Simulation summary

DFT-r2SCAN gives the O_N defect (site 2 of 4) in MoN2Ti [P3m1] (25% O substitution) (remark: doubtful: the average over energy may be far from the value at the Fermi level itself, and can even change the other way) an electronic DOS in a window of about ±0.4 eV centered on the Fermi energy of 0.488 states/eV per atom. DFT-PBEsol predicts that the (0001) gadolinium(III) chloride surface [P63/m] (8.1 Å thick) has a largest atomic spin magnetic moment of 6.933 μ_B. HSE06@PBE gives GaAl2As3 [Imm2] a calculated widest gap in the density of states around E_F of 2.066 eV and a calculated highest occupied to lowest unoccupied eigenvalue gap of 2.066 eV. DFT-PBEsol gives CaBe2CS [P3m1] a calculated E_g of 1.16 eV. DFT-HSE06 predicts that the (110) surface of half-Heusler LiCdAs [F-43m] (6.7 Å film) has a calculated E_g of 1.19 eV. DFT-PBE predicts that ordered Ba0.5Sr0.5Zr0.5Ti0.5O3 [Pmm2] has a ρ of 5.473 g/cm³, an avg. NN distance r_NN of 2.127 Å, a cell length a of 5.755 Å, a cell parameter along the b axis of 5.762 Å, a unit-cell parameter c of 4.210 Å and an avg. distance from Ba to its 12 NNs of 2.925 Å. DFT-PBE gives the (100) ordered Mg0.4Zn0.6O surface [C2/m] (3.4 Å thick) a surface energy γ of 0.82 J m⁻². revPBE predicts that the (100) ordered Zr0.5Ti0.5N surface [Pmmn] (9.3 Å thick) (remark: doubtful: it includes the strain energy of another functional's geometry) has a surface energy γ of 2.38 J m⁻². TPSS predicts that NNbTa [P31m] has an electronic DOS in a window of about ±0.4 eV centered on the Fermi energy of 0.387 states/eV per atom. PBEsol+D3(BJ) predicts that the (111) surface of antifluorite Mg2Ge [Fm-3m] (3.7 Å film) has a surface energy γ of 1.02 J m⁻². DFT-PBE predicts that the (110) ordered Mg0.8Zn0.2O surface [C2/m] (8.5 Å thick) (remark: doubtful: it includes the strain energy of another functional's geometry) has a surface energy γ of 2.35 J m⁻². DFT-PBE predicts that CGe3Si4 [P-43m] has a ρ of 3.851 g/cm³, an avg. NN distance r_NN of 2.164 Å, a cell length a of 5.284 Å, an avg. distance from Ge to its 4 NNs of 2.387 Å and an avg. distance from C to its 4 NNs of 2.030 Å. LDA (VWN) gives the (110) Heusler AlAu2Mn surface (4.5 Å thick) a net magnetization of 1.12 Bohr magnetons per atom. DFT-r2SCAN gives the (11-20) RuTa surface [R-3m] (8.7 Å thick) an electronic DOS in a window of about ±0.2 eV centered on the Fermi energy of 0.977 states/eV per atom. RPBE gives the (010) CoFe surface [Cmmm] (12.1 Å thick) a net magnetization of 2.25 Bohr magnetons per atom. revPBE predicts that a free-standing 2D crystal of boron nitride [P-6m2] (N = 3 layers) has a calculated E_g of 4.49 eV. When BN (P-6m2) is measured, the optical gap is 5.83 eV (film, 1 layer, UV-vis absorption).